{"formula": "C10CdMn2O10", "sg": "#2", "xc": "rVV10", "atomic volume [Å^3/atom]": 15.0}
{"formula": "Ti4VIn3", "sg": "#139", "xc": "optB88-vdW", "D(E) averaged from about 0.2 eV below to about 0.2 eV above EF [states/eV per atom]": 0.648}
{"formula": "Be2F3I", "sg": "#8", "case": "+1.5% uniaxial strain along [010]", "xc": "HSE06+BSE", "binding energy of the lowest zero-momentum exciton [eV]": 1.522, "optical gap (lowest bright exciton) [eV]": 4.716, "n at 589 nm including e–h interaction": 1.653}
{"formula": "MgZn2O3", "sg": "#119", "case": "+2% biaxial strain in the (110) plane", "xc": "WC", "calculated energy gap [eV]": 1.29, "measured": "MgZn2O3 (alloy, P63mc): band gap = 3.99 eV (film, optical transmission)"}